DFT results

r2SCAN+rVV10 run on AgNCO (Cm) finished: lattice parameter a = 6.277 Å, lattice constant b = 12.56 Å, cell length c = 5.552 Å, mass per unit volume = 4.553 g/cm3, mean nearest-neighbor separation = 1.443 Å, conventional-cell β = 92.25 °
PBEsol run on Pb2La2ZnW2O12 (R-3, no. 148) finished: lattice parameter a = 5.648 Å, cell length c = 26.71 Å, mass per unit volume = 8.892 g/cm3, mean nearest-neighbor separation = 2.050 Å
r2SCAN run on Sc4GaSeS2 (P2/m, no. 10) finished: lattice parameter a = 6.609 Å, lattice constant b = 3.708 Å, cell length c = 6.624 Å, mass per unit volume = 4.242 g/cm3, mean nearest-neighbor separation = 2.648 Å, conventional-cell β = 108.8 °
PBEsol run on Bi (Pnma, no. 62), at 2 GPa finished: lattice parameter a = 6.176 Å, lattice constant b = 4.511 Å, cell length c = 4.505 Å, mass per unit volume = 11.06 g/cm3, mean nearest-neighbor separation = 3.214 Å, minimum distance from Bi to its nearest neighbors = 3.214 Å [experiment: Bi (phase not stated) at ambient pressure: density 9.8 g/cm³ (solid phase)]
HSE06+D3 run on CBrN (Pmmn) finished: lattice parameter a = 4.143 Å, lattice constant b = 6.042 Å, cell length c = 5.740 Å, mass per unit volume = 2.448 g/cm3, mean nearest-neighbor separation = 1.363 Å [experiment: density 2.015 g/cm³ (293 K)]
r2SCAN+rVV10 run on Pb4Bi4Se5Te5 (Pm, no. 6), +0.8% biaxial strain in the (001) plane finished: lattice parameter a = 7.596 Å, lattice constant b = 4.392 Å, cell length c = 17.26 Å, mass per unit volume = 7.780 g/cm3, mean nearest-neighbor separation = 3.027 Å, minimum distance from Bi to its nearest neighbors = 2.861 Å
r2SCAN run on Ti6CoPt (I4/mmm, no. 139), +2% biaxial strain in the (001) plane finished: lattice parameter a = 4.419 Å, cell length c = 12.98 Å, mass per unit volume = 7.091 g/cm3, mean nearest-neighbor separation = 2.708 Å, minimum distance from Co to its nearest neighbors = 2.677 Å, maximum first-shell Co–neighbour separation r_max = 2.677 Å
r2SCAN run on TiSiC2 (P63mc, no. 186), +1.5% uniaxial strain along [11-20] finished: lattice parameter a = 3.186 Å, cell length c = 10.64 Å, mass per unit volume = 3.515 g/cm3, mean nearest-neighbor separation = 1.930 Å, minimum distance from Ti to its nearest neighbors = 1.997 Å, maximum first-shell Ti–neighbour separation r_max = 2.077 Å
PBEsol run on Li2BaCd2Ge2 (R-3m), -1% uniaxial strain along [1-100] finished: lattice parameter a = 4.521 Å, cell length c = 25.86 Å, mass per unit volume = 5.636 g/cm3, mean nearest-neighbor separation = 2.793 Å, minimum distance from Cd to its nearest neighbors = 2.673 Å, maximum first-shell Cd–neighbour separation r_max = 2.794 Å [experiment: unstrained Li2BaCd2Ge2 (R-3m): a = 4.593, c = 26.119 Å (single crystal, 200 K, single-crystal X-ray diffraction)]
HSE06+D3 run on LiAg2PCl6 (R3), -2% biaxial strain in the (0001) plane finished: lattice parameter a = 6.988 Å, cell length c = 23.21 Å, mass per unit volume = 2.366 g/cm3, mean nearest-neighbor separation = 2.189 Å, minimum distance from Cl to its nearest neighbors = 2.021 Å, maximum first-shell Cl–neighbour separation r_max = 2.563 Å
HSE06 run on InAl4P4Sb (R3m), +1% biaxial strain in the (0001) plane finished: lattice parameter a = 4.063 Å, cell length c = 49.11 Å, mass per unit volume = 3.323 g/cm3, mean nearest-neighbor separation = 2.402 Å, minimum distance from Sb to its nearest neighbors = 2.573 Å, maximum first-shell Sb–neighbour separation r_max = 2.800 Å
r2SCAN run on MgCo2BiO6 (R3, no. 146), at 8 GPa finished: lattice parameter a = 5.134 Å, cell length c = 12.71 Å, mass per unit volume = 7.677 g/cm3, mean nearest-neighbor separation = 1.928 Å, minimum distance from Bi to its nearest neighbors = 2.177 Å, maximum first-shell Bi–neighbour separation r_max = 2.329 Å
r2SCAN run on Cu2PtNiAl4 (P4/mmm, no. 123) finished: lattice parameter a = 5.879 Å, cell length c = 3.001 Å, mass per unit volume = 7.826 g/cm3, mean nearest-neighbor separation = 2.532 Å
r2SCAN run on BaCdTiSe4 (P21/m, no. 11) finished: lattice parameter a = 6.414 Å, lattice constant b = 7.540 Å, cell length c = 8.778 Å, mass per unit volume = 4.956 g/cm3, mean nearest-neighbor separation = 2.550 Å, conventional-cell β = 104.4 °
r2SCAN run on Sc4InAl2N7 (R-3m, no. 166), at 4.5 GPa finished: lattice parameter a = 3.103 Å, cell length c = 53.00 Å, mass per unit volume = 5.033 g/cm3, mean nearest-neighbor separation = 2.177 Å
PBEsol run on FeCo3 (Pmmn, no. 59), at 5 GPa finished: lattice parameter a = 3.918 Å, lattice constant b = 4.848 Å, cell length c = 8.448 Å, mass per unit volume = 9.631 g/cm3, mean nearest-neighbor separation = 2.404 Å, minimum distance from Co to its nearest neighbors = 2.403 Å
HSE06 run on B6NP4As (P3m1) finished: lattice parameter a = 3.128 Å, cell length c = 15.51 Å, mass per unit volume = 3.507 g/cm3, mean nearest-neighbor separation = 1.873 Å, minimum distance from N to its nearest neighbors = 1.597 Å, maximum first-shell N–neighbour separation r_max = 1.597 Å
r2SCAN run on Au5Sn (R32), -1.5% biaxial strain in the (11-20) plane finished: lattice parameter a = 5.105 Å, cell length c = 14.31 Å, mass per unit volume = 16.71 g/cm3, mean nearest-neighbor separation = 2.901 Å, minimum distance from Sn to its nearest neighbors = 2.919 Å, maximum first-shell Sn–neighbour separation r_max = 3.025 Å [experiment: unstrained Au5Sn (ζ', R32): density 16300 kg/m³; unstrained Au5Sn (R32): a = 5.092, c = 14.333 Å (diffraction)]
r2SCAN run on antiperovskite Sc3TlC finished: lattice parameter a = 4.544 Å, mass per unit volume = 6.218 g/cm3, mean nearest-neighbor separation = 2.460 Å [experiment: a = 4.517 Å (cubic antiperovskite)]
r2SCAN+rVV10 run on HfPtSe3Te (Cm, no. 8), at 1.5 GPa finished: lattice parameter a = 13.95 Å, lattice constant b = 3.714 Å, cell length c = 6.238 Å, mass per unit volume = 8.425 g/cm3, mean nearest-neighbor separation = 2.567 Å, Hf-site bond length averaged over the 8 nearest neighbours = 2.844 Å
r2SCAN run on MgAu2Ga (P63/mmc) finished: lattice parameter a = 4.382 Å, cell length c = 8.688 Å, mass per unit volume = 11.22 g/cm3, mean nearest-neighbor separation = 2.708 Å [experiment: a = 4.402, c = 8.54 Å (297 K, X-ray diffraction)]
HSE06 run on SrHfO3 (Cmcm), +2% uniaxial strain along [100] finished: lattice parameter a = 6.041 Å, lattice constant b = 12.23 Å, cell length c = 5.725 Å, mass per unit volume = 4.930 g/cm3, mean nearest-neighbor separation = 2.036 Å, minimum distance from O to its nearest neighbors = 1.857 Å [experiment: unstrained SrHfO3 (orthorhombic perovskite, Pnma): density 7.6 g/cm³]
r2SCAN run on PtNi2Si4 (R-3m, no. 166) finished: lattice parameter a = 3.669 Å, cell length c = 24.44 Å, mass per unit volume = 7.430 g/cm3, mean nearest-neighbor separation = 2.341 Å
r2SCAN run on Mg4Rh2PtAu (R-3m, no. 166) finished: lattice parameter a = 4.421 Å, cell length c = 21.66 Å, mass per unit volume = 9.447 g/cm3, mean nearest-neighbor separation = 2.680 Å